First-principles data

Experimentally, MnCa2O4 (K2NiF4 type) has an ordered moment of 2 μB (for Mn, neutron diffraction).
Task: estimate the r2SCAN meta-GGA result for MnCa2O4 (Cmce, orthorhombic) (remark: not the ground state).
Answer: highest spin moment of any atom 2.742 μB

Task: estimate the DFT (PBEsol) result for the Co6NbTa6(10-11) surface (R-3m, rhombohedral) (4.2 Å film).
Answer: magnetization M 0.13 Bohr magnetons per atom

Q: What does DFT (PBEsol) give for a (10-10) thin film of SnAg6Sr2 (about 10 Å thick (on the ordered crystal's own axes), with Cu for the outermost Ag)?
A: The mean nearest-neighbor separation is 2.738 Å, the geometric thickness (center to center of the outermost atoms) is 8.211 Å and the nearest-neighbour separation between a substitutional atom and the host film is 2.518 Å.

Task: estimate the DFT (PBEsol) result for a chromium dopant on a silicon site in ZnCu2SiS4 (Pmn21, orthorhombic) (1 in 4).
Answer: total spin moment per cell 2 μB and highest spin moment of any atom 1.880 μB

Task: estimate the r²SCAN+D3(BJ)-ATM result for the Rh4WMg3(100) surface (I4/mmm, tetragonal) (4.3 Å film).
Answer: work function 4.03 eV

Task: estimate the DFT (PBEsol) result for Fe5Sb4 (I4/m).
Answer: lowest Γ-point phonon frequency excluding acoustic modes (imaginary reported as negative) 83.63 cm⁻¹

Q: What does DFT-LDA give for the Ga2CoFe4(0001) surface (R-3m, rhombohedral) (11.6 Å film)?
A: The magnetization M is 1.22 Bohr magnetons per atom.

Q: What does DFT-LDA give for a neutral arsenic-site vacancy (site 4 of 4) in Al3As2Sb (Pm, monoclinic) (48-atom cell) (remark: doubtful)?
A: The calculated largest gap near E_F is 0.202 eV.

Task: estimate the DFT-LDA result for the AlY(110) surface (Pm-3m, cubic) (12.6 Å film).
Answer: electronic density of states near the Fermi level (within about 0.2 eV) 0.558 states/eV per atom

Q: What does DFT (PBEsol) give for the Ag2Pd6Pt(100) surface (C2/m, monoclinic) (12.4 Å film)?
A: The work function is 4.85 eV.

Task: estimate the HSE06 hybrid DFT result for a zinc dopant on an aluminum site in Al2Mo5Ti (P-4m2, tetragonal) (25% Zn).
Answer: electronic density of states near the Fermi level (within about 0.4 eV) 0.503 states/eV per atom

Q: What does MACE-MPA-0 (machine-learned potential) give for Zn4Ru (I4/m, tetragonal) (remark: without LO-TO splitting)?
A: The highest Γ-point phonon frequency is 164 cm⁻¹.

Task: estimate the vdW-DF-cx result for a palladium dopant on a silver site in Al3Ag2Ca2 (C2/m, monoclinic) (1 in 12).
Answer: electronic density of states near the Fermi level (within about 0.4 eV) 0.486 states/eV per atom

Q: What does HISS give for the NiRu3Y4(100) surface (I4/mmm, tetragonal) (4.7 Å film)?
A: The work function is 2.75 eV.

Task: estimate the r2SCAN meta-GGA result for a neutral Nb vacancy in Nb2Cr3Si (P63/mmc) (36-atom cell).
Answer: electronic density of states near the Fermi level (within about 0.4 eV) 0.648 states/eV per atom

Q: What does SevenNet-0 (machine-learned potential) give for SnZn2O4 (Cmmm, orthorhombic)?
A: The formation enthalpy is -1.52 eV per atom.

Measurements on bulk Sn2Au (Pbca) find a band gap of 0 eV (a metal, no gap).
Task: estimate the HSE06 hybrid DFT result for the Sn2Au(001) surface (C2/c, monoclinic) (10.7 Å film).
Answer: calculated band gap 0.00 eV

Q: What does r2SCAN meta-GGA give for I substituting for Se in Cu3PSe4 (P-43m) (1 in 16)?
A: The electronic density of states near the Fermi level (within about 0.4 eV) is 0.372 states/eV per atom.

Task: estimate the PET-OMat-S (machine-learned potential) result for NiPdGeSi (Pmn21, orthorhombic).
Answer: mean atomic volume 14.4 Å3/atom

Q: What does TM give for an aluminum dopant on an indium site (site 1 of 2) in In3Au4Sb (I4/mmm, tetragonal) (1 in 12) (remark: doubtful)?
A: The electronic density of states near the Fermi level (within about 0.4 eV) is 0.345 states/eV per atom.

Q: What does SevenNet-0 (machine-learned potential) give for a titanium dopant on an indium site in fluorite-type In2Au (1 in 16)?
A: The substitution energy E_sub is 0.06 eV.

Task: estimate the r2SCAN meta-GGA result for a nickel dopant on an iridium site in IrBaO5 (P-1, triclinic) (1 in 4).
Answer: lattice constant a 4.831 Å, lattice constant b 5.924 Å, c-axis lattice parameter 6.894 Å, mean distance between the dopant and its 6 nearest neighbours 1.829 Å and change in average atomic volume -0.987 %

Task: estimate the r2SCAN meta-GGA result for an yttrium dopant on a magnesium site (site 3 of 3) in ordered Mg0.375Zn0.625O (R3m, rhombohedral) (1 in 9).
Answer: substitution energy E_sub 0.01 eV

Measurements on bulk HfO2 (monoclinic, P21/c) find a smallest direct gap of 5.61 eV (powder, 300 K, diffuse reflectance).
Q: What does HSE06@PBE give for the (110) surface of anatase HfO2 (I41/amd) (5.6 Å film)?
A: The calculated minimum direct band gap is 5.506 eV.